We ran DFT (LDA) on Hg4PbSe5 [Imm2] and found that its atomic volume is 30 Å^3/atom.

We ran DFT (r2SCAN) on AlIn2As2Sb [P3m1] (under biaxial strain of -1.6% in the (0001) plane) (remark: without LO-TO splitting) and found that its maximum zone-center phonon frequency (no LO-TO splitting) is 352 1/cm.

When InHf3N4 [Pm-3m] is calculated with DFT-PBEsol, the density is 12.46 g/cm^3, the average nearest-neighbor distance ⟨dNN⟩ is 2.274 angstrom, the unit-cell edge length a is 4.549 angstrom and the average nearest-neighbor distance at the 6-coordinate In site is 2.274 angstrom.

We ran MACE-MPA-0 (machine-learned potential) on WVN2 [P63/mmc] (+3.6% uniaxial strain along [11-20], other dimensions held) and found that its E_strain is 20.56 meV/atom and its uniaxial tensile stress (negative in compression) is 18.11 GPa.

When cadmium sulphide [P6_3/mmc] (under biaxial strain of +3% in the (11-20) plane) is calculated with PET-OMat-S (machine-learned potential), the atomic volume is 22 Å^3/atom. Experiment gives unstrained CdS (F-43m) a volume of 24.81 Å³/atom (diffraction).

We ran r2SCAN+rVV10 on Al3P2As [P3m1] and found that its B0 is 87 GPa.

We ran GW (G0W0 from PBE) on wurtzite MgO [P63mc] (on the lattice of ZnO) and found that its calculated energy gap is 5.9 eV. As measured, unstrained MgO (phase not stated) has a band gap of 7.8 eV (bulk value, approximate).

We ran hybrid DFT (HSE06) on VZrSr2O6 [P4/mmm] (under biaxial strain of +4.5% in the (001) plane) and found that its maximum site-projected spin moment is 0.839 Bohr magnetons.

We ran PET-OMat-S (machine-learned potential) on Cs2MnCuI6 [P-3m1] (remark: without LO-TO splitting) and found that its maximum zone-center phonon frequency (no LO-TO splitting) is 143 1/cm.

When B2 NiMn [Pm-3m] (-1% biaxial strain in the (001) plane) is calculated with DFT-PBE, the atomic volume is 12 Å^3/atom. As measured, unstrained NiMn (Pm-3m) has a volume of 13.23 Å³/atom (diffraction).

When Cd5S4Se [R3m] is calculated with DFT-PBEsol, the unit-cell edge length a is 4.159 angstrom, the c lattice constant is 50.99 angstrom, the density is 5.018 g/cm^3, the average nearest-neighbor distance ⟨dNN⟩ is 2.535 angstrom, the distance from selenium to the closest atom in its first coordination shell is 2.601 angstrom and the longest Se–X distance (X = first-shell neighbor) is 2.632 angstrom.

We ran DFT-PBEsol on Y2NiAlO6 [R-3] and found that its average DOS within approximately ±0.2 eV of the Fermi level is 0.339 states/eV per atom, its spin polarization ratio near the Fermi energy is 100 % and its maximum site-projected spin moment is 0.740 Bohr magnetons.

When PbAl2S4 [Cccm] (-1% biaxial strain in the (001) plane) is calculated with PET-OMat-S (machine-learned potential), the E_strain is 1.269 meV/atom and the mean in-plane normal stress in the tension-positive convention is -0.880 GPa.

We ran PET-MAD-S 1.6 (machine-learned potential) on an atomically thin sheet of WMoSe4 and found that its enthalpy of formation is -0.7 eV per atom.

We ran DFT-PBEsol on CrWNb2N4 [Amm2] and found that its net spin moment is 0.2 μB per atom.

When Ge3NbO8 [P-4m2] is calculated with DFT-PBEsol, the density is 5.989 g/cm^3, the average nearest-neighbor distance ⟨dNN⟩ is 1.881 angstrom, the unit-cell edge length a is 3.359 angstrom, the c lattice constant is 10.78 angstrom and the average nearest-neighbor distance at the 4-coordinate Ge site is 1.888 angstrom.

When Pt2GeNi [Pmn21] (on the lattice of Pt2GeSi) is calculated with r2SCAN+rVV10, the calculated energy gap is 0.0 eV.

We ran DFT-PBEsol on Pb4AlRuTa2O12 [I4/mmm] and found that its net spin moment is 0.0 μB per atom.

When calcium carbonate [Pnma] (under biaxial strain of +1.6% in the (001) plane) is calculated with PBE+D3 (remark: doubtful), the directionally averaged hole effective mass (harmonic mean) is 2.671 m_0.

When NbVO4 [Cmmm] (under biaxial strain of +2% in the (010) plane) is calculated with CHGNet 0.3.0 (machine-learned potential), the E_strain is 10.46 meV/atom and the mean in-plane normal stress in the tension-positive convention is 7.147 GPa.

When W3Ge2Si4 [Cm] (under biaxial strain of +0.75% in the (001) plane) is calculated with DFT-PBEsol, the average DOS within approximately ±0.2 eV of the Fermi level is 0.136 states/eV per atom.

We ran DFT-PBEsol on In8CdPt [C222] and found that its enthalpy of formation is -0.1 eV per atom.

When Mg2CaAs2 [P-3m1] is calculated with SevenNet-l3i5 (machine-learned potential), the atomic volume is 24 Å^3/atom. Experimentally, Mg2CaAs2 (P-3m1) has a volume of 23.26 Å³/atom (diffraction).

When GeSi3O8 [Fmm2] is calculated with DFT-PBE, the enthalpy of formation is -2.4 eV per atom.